Co3Fe2Sm (P6/mmm); r²SCAN; ρ 8.41 g cm⁻³; energy above the convex hull of competing phases 60 meV per atom; density of states at the Fermi level 0.45 per eV per atom
Ta4CrB3 (I4/mcm); r²SCAN; magnetic moment per atom 0.00 μ_B/atom
Ag2RbAs (I41/amd); HSEsol; calculated direct gap E_g^dir 1.02 eV; ρ 4.79 g cm⁻³; energy above the convex hull of competing phases 137 meV per atom
TcK2Cl6 (Fm-3m); HSE06+D3; calculated direct gap E_g^dir 3.23 eV; ρ 2.85 g cm⁻³
AuTlO2 (Cmcm); r²SCAN; magnetic moment per atom 0.00 μ_B/atom
TaNiNa4O6 (C2); r²SCAN+U (remark: the magnetic order is undecided); magnetic moment per atom 0.00 μ_B/atom
TaCuO3 (R-3c); r²SCAN+rVV10; volume 10.9 A^3/atom
Bi2Ga2Ca (R-3m); r²SCAN; magnetic moment per atom 0.00 μ_B/atom
Ti3K2O7 (P21/m); r²SCAN+rVV10; calculated direct gap E_g^dir 3.57 eV
PrRu2Si2 (I4/mmm); GGA-PBE; ρ 7.51 g cm⁻³; energy above the convex hull of competing phases -149 meV per atom; density of states at the Fermi level 0.46 per eV per atom
AuTlI2 (R-3m); HSE; calculated band gap 3.63 eV
OsMoB (Pnma); r²SCAN; magnetic moment per atom 0.00 μ_B/atom
YAlB2O6 (R-3); r²SCAN; volume 9.7 A^3/atom
BiCs3O4 (I-42m); r²SCAN+rVV10; volume 26.6 A^3/atom
SrRbBr3 (Cmcm); DD-RSH-CAM with spin-orbit coupling; calculated E_g^dir − E_g (DD-RSH-CAM) 0.00 eV
V2Rb7Cl4F7 (I4/mmm); r²SCAN+U; magnetic moment per atom 0.00 μ_B/atom
GaLiO2 (Cmc21), no spin; r²SCAN+U; ρ 5.01 g cm⁻³; vs measured: GaLiO2 (orthorhombic, class 2mm, Pna21): density = 4.19 g/cm³
defect chalcopyrite Al2CdSe4 (I-4); a learned potential, harmonic, on a structure that the potential relaxed and DFT didn't; MLIP-predicted lowest ω_opt(Γ) (< 0 if imaginary) 69 cm⁻¹; highest Γ-point phonon frequency without LO-TO splitting (machine-learning potential) 387 cm⁻¹; minimum phonon frequency over cell-doubling q-points with a machine-learned interatomic potential (negative values denote imaginary frequencies) 43 cm⁻¹; most negative phonon frequency (MLIP, 0 if no imaginary modes) 0 cm⁻¹; highest phonon frequency from a machine-learned interatomic potential 413 cm⁻¹; average vibrational frequency calculated with a machine-learned force field 194 cm⁻¹
MnB2O4 (C2/c), kelvin: 600; PBEsol+DMFT on the frontier bands at 600 K, paramagnetic; calculated electronic gap of the paramagnetic phase from dynamical mean-field theory applied to the frontier bands 6.1 eV; screened local moment along a single axis in paramagnetic frontier-band DMFT 5 μB; z component of the instantaneous local moment in frontier-band DMFT 4.99 μB
AlFeRh2 (Fm-3m); r²SCAN; largest site-resolved magnetic moment 3.44 μB; saturation magnetization 0.99 T; absolute spin polarisation at the Fermi level 77 %; energy change from FM to the most stable non-FM ordering 117.6 meV per magnetic atom
CmBO3 (R-3c); r²SCAN+rVV10; calculated band gap 4.08 eV
Ac2CuGa (Fm-3m); r²SCAN; volume 29.0 A^3/atom
FeTlF6 (R-3); PBE0; calculated direct gap E_g^dir 5.19 eV; ρ 5.05 g cm⁻³
IrOsRe (Pnma); r²SCAN; volume 14.2 A^3/atom
stannite ZnCu2GeS4 (I-42m); HSE; calculated direct gap E_g^dir 1.64 eV; vs measured: band gap = 2.25 eV (stannite, 300 K, direct)
MgYH6 (P4/mmm); r²SCAN; E_form -0.20 eV per atom
Nb2Pu3Np2O12 (C2/m); r²SCAN; mean discharge potential against lithium with a lower cut-off of 0.05 V 0.33 V; Li storage capacity down to 0.05 V 406 mAh/g; ΔV/V_0 after Li uptake to a lower cutoff of 0.05 V 58 %
matlockite (PbClF) (P4/nmm); HSE; calculated band gap 4.53 eV; vs measured: band gap = 5.2 eV (single crystal, reflection spectroscopy)
UAs (P63/mmc); GGA-PBE; volume 25.1 A^3/atom; vs measured: UAs (Fm-3m): volume = 23.96 Å³/atom (diffraction)
CuLuSe2 (P21/c); r²SCAN+rVV10; magnetic moment per atom 0.00 μ_B/atom
ordered K0.75Na0.25H (Pm-3m); r²SCAN; rigidity modulus 12.5 GPa; Young's modulus 30 GPa
TiIn2Br6 (I4/m); r²SCAN+rVV10; volume 29.4 A^3/atom